Within r²SCAN+D3(BJ), silver(I) nitrite (AgNO₂) (Imm2) is found to have a lattice parameter along the a axis of 3.191 Å, a b-axis length of 6.324 Å, a cell length c of 5.124 Å, a crystallographic density Dx of 4.943 g cm⁻³, a mean NN distance of 1.509 Å and an average interlayer spacing of 3.162 Å. As measured, it has a = 3.528, b = 6.172, c = 5.181 Å (diffraction, on the paper's own axes) and a density of 4.453 g/cm³ (orthorhombic, 299 K).
Within DFT (PBE), the (11-20) facet of 2H-metallic silver (7.3 Å film) is found to have a work function Φ of 4.28 eV. When Ag (phase not stated) is measured, the work function is 4.26 eV (relatively uncertain value, photoemission).
A cadmium-on-indium substitution (Cd_In) (site 4 of 4) in In₂GaN₃ (indium gallium nitride) (P3m1) (1 in 12) was studied in r2SCAN meta-GGA (remark: doubtful: it includes the strain energy of another functional's geometry), where its substitution energy E_sub equals 2.41 eV.
Within SCAN, SnGe2SiO8 (C2/m) is found to have a calculated width of the largest electronic gap close to EF of 2.455 eV and a calculated E_gap (HOMO-LUMO) of 2.455 eV.
Within DFT-LDA, HfNbC₂ (hafnium niobium carbide) (Pmmm) (under +0.8% of biaxial strain in the (100) plane ({110} on the underlying cubic axes)) is found to have a mean density of states in a window of roughly ±0.4 eV centred on EF of 0.288 states/eV per atom.
Within RPBE, the (0001) facet of InCu₃O₂ (indium copper oxide) (R-3m) (13.0 Å film) (remark: doubtful: it includes the strain energy of another functional's geometry) is found to have a surface energy of -0.01 J m⁻².
the Rh-Ni compound RhNi₄ (Immm) was studied in r²SCAN+rVV10, where its net magnetic moment μ equals 0.78 μB per atom.
Within HSE06 hybrid DFT, a neutral tin vacancy (V_Sn) in a sheet of stannic selenide (SnSe₂) (36-atom cell) is found to have an electron affinity of 5.15 eV.
Neutral antisite zinc on the tellurium sublattice (Zn_Te) in hexagonal zinc telluride (P6₃mc) (36-atom cell, Te-rich) was studied in PBE+D3 (remark: doubtful: it includes the strain energy of another functional's geometry), where its E_form equals 4.65 eV.
The (001) surface of Cu (Fm-3m) (8.9 Å film) was studied in DFT (PBEsol), where its work function Φ equals 4.60 eV. Measurements on it find a work function of 4.6 eV (single crystal, (001) face).
Within DFT (PBE), the (110) facet of MgHf₂N₃I (P4/mmm) (6.7 Å film) is found to have an electron affinity of 4.32 eV.
The (10-11) facet of rhombohedral elemental bismuth (R-3m) (11.3 Å film) was studied in PET-OMAD-S (machine-learned potential), where its surface energy equals 0.31 J m⁻². In experiments on Bi (phase not stated), the mean surface energy is 0.501 J/m² (509 to 518 K).
Pd substituting for Pt in RuPt (P4/mmm) (under -1.6% of biaxial strain in the (001) plane, 25% Pd) was studied in r2SCAN meta-GGA, where its mean density of states in a window of roughly ±0.4 eV centred on EF equals 1.317 states/eV per atom.
A neutral In vacancy (site 1 of 2) in In2Ga3AlN6 (P3m1) (36-atom cell) was studied in DFT (PBE), where its calculated E_gap (HOMO-LUMO) equals 0.034 eV.
Within DFT (PBE), the Ti-V-Mn-Co compound TiVMnCo (P4mm) is found to have a C12 of 121.0 GPa, a C13 of 130.9 GPa, a C33 of 317.9 GPa, a C44 of 68.32 GPa, a Poisson's ratio from the Hill-averaged bulk and shear moduli of 0.320 and a polycrystalline longitudinal sound velocity of 6.569 km/s.
A two-dimensional crystal of ordered W₀.₅Mo₀.₅Se₂ (Pmmn) (1 layer) was studied in MACE-MPA-0+D3(BJ) (machine-learned potential), where its cleavage energy equals 0.48 J m⁻².
The (010) facet of TiIrO₄ (titanium iridium oxide) (P2₁/c) (4.8 Å film) was studied in DFT (PBEsol), where its calculated band gap equals 0.00 eV.
Within DFT (PBE), a neutral niobium vacancy (V_Nb) in ferroelectric lithium metaniobate (R3c) (40-atom cell, from the pure elements) is found to have an E_form of 16.72 eV.
Within LAK, Cr₁₂CdHgGe₂ (chromium cadmium mercury germanide) (Fm-3) is found to have a formation energy per atom of 0.77 eV atom⁻¹.
Within DFT (PBE), the Ir-Cu compound IrCu (P-6m2) is found to have a mean density of states in a window of roughly ±0.2 eV centred on EF of 1.191 states/eV per atom and a Fermi-surface average of vF of 3.016 10⁵ m/s.
Within DFT (PBEsol), the (010) facet of GeSi₃C₃Sn (Cm) (10.3 Å film) is found to have a surface energy of 1.89 J m⁻².
Within DFT (PBE), the (100) facet of ordered AlSe₀.₅S₀.₅ (Pmn2₁) (7.5 Å film) is found to have a mean NN distance of 2.311 Å, a distance between the top and bottom atomic planes of the slab of 6.651 Å and a separation of the closest pair of atoms of 2.209 Å.
Within DFT (PBEsol), the (11-20) facet of ordered CdS₀.₅Se₀.₅ (R-3m) (5.9 Å film) is found to have a work function Φ of 5.08 eV.
Within r2SCAN meta-GGA, Ge₄BiSb₃Te₁₀ (Pm) is found to have a formation energy per atom of -0.07 eV atom⁻¹.
Within DFT (PBE), the (010) facet of ordered ZnS₀.₅Se₀.₅ (Pmc2₁) (6.8 Å film) is found to have an electron affinity of 3.83 eV.
The (100) facet of scandium orthotantalate (ScTaO₄) (I-4m2) (3.9 Å film) was studied in DFT-LDA (remark: doubtful: it includes the strain energy of another functional's geometry), where its surface energy equals 0.89 J m⁻².
Hg substituting for In (7-fold site) in Cd3In2SnO8 (P1) (1 in 4) was studied in DFT (PBEsol) (remark: doubtful), where its total spin magnetic moment of the cell equals 0.998 Bohr magnetons.
Within DFT (PBE), Si₂CGe (P3m1) is found to have a mean density of states in a window of roughly ±0.2 eV centred on EF of 0.252 states/eV per atom and a Fermi-surface average of vF of 5.401 10⁵ m/s.
Within DFT (PBE), the (100) surface of Hf4ZnSi (I422) (9.9 Å film) is found to have a work function Φ of 3.08 eV.
Within GFN1-xTB (tight binding), In2Ga3AlP6 (Pm) is found to have a G_Hill of 33.15 GPa, a Hill Young's modulus EH of 86.17 GPa, a maximum phonon frequency at Γ (simulation cell) of 394.4 cm^-1, a Poisson's ratio from the Hill-averaged bulk and shear moduli of 0.300, an empirically predicted hardness HV of 5.006 GPa and a polycrystalline longitudinal sound velocity of 5.466 km/s.
Within PBE+D3(BJ), a two-dimensional crystal of InSb₃Se₃Te₃ (Pm) (1 layer) (remark: doubtful) is found to have an E_vac − E_VBM of 5.21 eV.
An indium-on-gallium substitution (In_Ga) in gallium monosulfide (GaS) (R-3m) (1 in 14) was studied in vdW-DF-C09 (remark: doubtful: it includes the strain energy of another functional's geometry), where its substitution energy E_sub equals 0.40 eV.